Calculated properties

Q: What does r2SCAN give for Li₂Cd₃SiAs₄ in P4̄2m?
A: The energy of formation is -0.4 eV/atom.

Task: estimate the r2SCAN result for ScPb in P4/mmm.
Answer: energy of formation -0.4 eV/atom

Task: estimate the PBEsol result for D023 HfAl₃.
Answer: energy of formation -0.4 eV/atom
As measured, it has a formation enthalpy of -148 kJ/mol (powder, 300 K, high-temperature direct drop calorimetry).

Task: estimate the r2SCAN result for W₂TcAlSi₅ in P4/nmm.
Answer: energy of formation -0.4 eV/atom

Q: What does r2SCAN give for B3As2PO12 in C2?
A: The energy of formation is -2.0 eV/atom.

Q: What does r2SCAN+rVV10 give for ThTe2Br2 in C2/m?
A: The energy of formation is -1.4 eV/atom.

Task: estimate the r2SCAN result for YbHg₂ in P6/mmm.
Answer: energy of formation -0.5 eV/atom

Task: estimate the r2SCAN result for Sr₂H₂Se in I4/mmm.
Answer: energy of formation -1.3 eV/atom

Q: What does HSE06 give for BiCuSe₂ in R3̄m?
A: The energy of formation is -0.2 eV/atom.
Experiment gives BiCuSe2 (phase not stated) a formation enthalpy of -105.9 kJ/mol, or -0.2744 eV/atom (298 K, EMF).

Task: estimate the r2SCAN result for InSn2Cl5 in P21/c.
Answer: energy of formation -1.1 eV/atom

Task: estimate the optB86b-vdW result for NbSe₂Cl₂ in C2/m.
Answer: energy of formation -1.1 eV/atom

Task: estimate the r2SCAN result for LaN in Cmcm.
Answer: energy of formation -1.4 eV/atom
Experimentally, LaN (Fm-3m) has a formation enthalpy of -303 kJ/mol, or -1.57 eV/atom (298 K).

Q: What does r2SCAN+rVV10 give for BaCa₂Bi₂ in Pnma?
A: The energy of formation is -1.0 eV/atom.

Q: What does r2SCAN+rVV10 give for CsI₃Br in P6̄m2?
A: The energy of formation is -0.7 eV/atom.

Q: What does r2SCAN+rVV10 give for Li₃AuS₂ in P4₂/mcm?
A: The energy of formation is -1.1 eV/atom.

Q: What does r2SCAN give for K₂S₃ in Cmc2₁?
A: The energy of formation is -1.0 eV/atom.
In experiments on K2S3 (Cmc21), the formation enthalpy is -467.3 kJ/mol (powder, 298.15 K, National Bureau of Standards selected value from evaluated thermochemical measurements).

Task: estimate the r2SCAN+rVV10 result for KLiZnO2 in I-4m2.
Answer: energy of formation -1.7 eV/atom

Q: What does HSE06+D3 give for AlBr3 in R-3?
A: The energy of formation is -1.2 eV/atom.
Measurements on AlBr3 (P21/c) find a formation enthalpy of -527.2 kJ/mol, or -1.366 eV/atom (298.15 K, evaluated thermochemical table).

Q: What does r2SCAN give for CsCa(CO₃)F in P6̄m2?
A: The energy of formation is -2.6 eV/atom.

Q: What does r2SCAN give for BaNH in R3m?
A: The energy of formation is -0.7 eV/atom.
Measurements on BaNH (Fm-3m) find a formation enthalpy of -53.8 kcal/mol (298 K).

Task: estimate the r2SCAN+rVV10 result for SrBiI in P4/nmm.
Answer: energy of formation -1.4 eV/atom

Task: estimate the HSE06+D3 result for AlTeBr₃Cl₄ in P2₁3.
Answer: energy of formation -1.0 eV/atom

Task: estimate the r2SCAN result for Mg₃CuIn₂ in P4/mmm.
Answer: energy of formation -0.1 eV/atom

Q: What does r2SCAN+rVV10 give for Sr₄ON₂ in R3̄m?
A: The energy of formation is -1.3 eV/atom.